Computed values

When Mg$_{4}$Ge$_{2}$SnSiN$_{8}$ (C2, No. 5) is calculated with r2SCAN meta-GGA, the atomic volume is 12.0 A^3/atom.
When MgZrAg (P4/nmm, No. 129) is calculated with r2SCAN meta-GGA, the atomic volume is 20.4 A^3/atom.
We ran SevenNet-l3i5 (machine-learned potential) on Hf3ZrNi2Ge2Si2 (Cm) and found that its atomic volume is 16.2 A^3/atom.
We ran rVV10 on PtPd3Se8 (C2/m) and found that its atomic volume is 21.2 A^3/atom.
We ran DFT (PBEsol) on NiAgSe3 (C2/m) and found that its atomic volume is 19.3 A^3/atom.
We ran MACE-MPA-0 (machine-learned potential) on TaV$_{5}$Cr$_{2}$ (I4/mmm, No. 139) and found that its atomic volume is 13.5 A^3/atom.
When palladium tetrafluoride (PdF$_{4}$) (I4$_{1}$md, No. 109) is calculated with SevenNet-0 (machine-learned potential), the atomic volume is 13.3 A^3/atom. In experiments on PdF4 (Fdd2), the volume is 12.57 Å³/atom (diffraction).
When Sr$_{2}$CaAu (Pnma, No. 62) is calculated with PET-OMAD-S (machine-learned potential), the atomic volume is 36.4 A^3/atom.
When InAl$_{3}$GaP$_{3}$As$_{2}$ (Cm, No. 8) is calculated with DFT (PBEsol), the atomic volume is 22.3 A^3/atom.
We ran EAM (force field) on A15 Fe (Pm-3n) and found that its atomic volume is 12.3 A^3/atom. Experiment gives Fe (Im-3m) a volume of 11.78 Å³/atom (298 K, diffraction).
We ran r2SCAN meta-GGA on Sr2Ag3AlSn4 (P-4m2) and found that its atomic volume is 25.3 A^3/atom.
When Ag$_{2}$Cu$_{3}$Al$_{2}$ (C2/m, No. 12) is calculated with MACE-MPA-0 (machine-learned potential), the atomic volume is 14.4 A^3/atom.